DFT results

[HSE06, with r2SCAN's spin-orbit correction] Ag2CdSiTeS3 [Cm]: calculated band gap E_g in the photovoltaic cell = 1.53 eV
[HSE06, without spin-orbit coupling] Sm2PdO4 [P21/c], light: 405, lifetime: 1, gap: HSE06, bands: semilocal (remark: 4f levels left out): calculated band gap E_g in the photovoltaic cell = 1.66 eV
[HSE06, with r2SCAN's spin-orbit correction] Cs2MoS4 (caesium tetrathiomolybdate) [Pnma]: calculated band gap E_g in the photovoltaic cell = 2.55 eV
[HSE06, with r2SCAN's spin-orbit correction] InAlTeS2 [Cmc2_1]: calculated band gap E_g in the photovoltaic cell = 1.96 eV
[HSE06, without spin-orbit coupling] monoclinic nickel diphosphide [C2/c]: calculated band gap E_g in the photovoltaic cell = 1.08 eV; vs experimental value: band gap = 0.5 eV (monoclinic, polycrystal, thermal gap extrapolated to 0 K, resistivity vs temperature)
[HSE06, with r2SCAN's spin-orbit correction] Mo2SeS3 [P3m1]: calculated band gap E_g in the photovoltaic cell = 1.16 eV; vs experimental value: Mo2SeS3 (alloy, P63/mmc): optical gap = 1.79 eV (1 layer, photoluminescence)
[HSE06, with r2SCAN's spin-orbit correction] ordered ZnSnSb0.5P1.5 [C2]: calculated band gap E_g in the photovoltaic cell = 1.00 eV
[HSE06, with r2SCAN's spin-orbit correction] Sb2Se2S [Pnma], light: sun, lifetime: 1, gap: HSE06, bands: semilocal: calculated band gap E_g in the photovoltaic cell = 1.50 eV; vs experimental value: Sb2Se2S (alloy, Pnma): band gap = 1.25 eV (nanostructure, optical absorption)
[HSE06, with r2SCAN's spin-orbit correction] Cd4BeTe5 [Imm2], light: lamp, lifetime: 1, gap: HSE06, bands: semilocal: calculated band gap E_g in the photovoltaic cell = 1.63 eV
[HSE06, with r2SCAN's spin-orbit correction] IrSbTe [P2_13]: calculated band gap E_g in the photovoltaic cell = 1.23 eV
[HSE06, with r2SCAN's spin-orbit correction] ordered Ga0.5Al0.5Sb [I-42d], light: sun, lifetime: 1, gap: HSE06, bands: semilocal: calculated band gap E_g in the photovoltaic cell = 1.21 eV
[HSE06, with r2SCAN's spin-orbit correction] YSb3Te6 [P2_1/m]: calculated band gap E_g in the photovoltaic cell = 0.55 eV
[HSE06, with r2SCAN's spin-orbit correction] In3AlP4 [P-43m]: calculated band gap E_g in the photovoltaic cell = 1.99 eV; vs experimental value: In3AlP4 (alloy, P63mc): band gap = 2.05 eV (nanostructure, 300 K, cathodoluminescence)
[HSE06, with r2SCAN's spin-orbit correction] ordered BeSiAs1.5P0.5 [C2]: calculated band gap E_g in the photovoltaic cell = 1.53 eV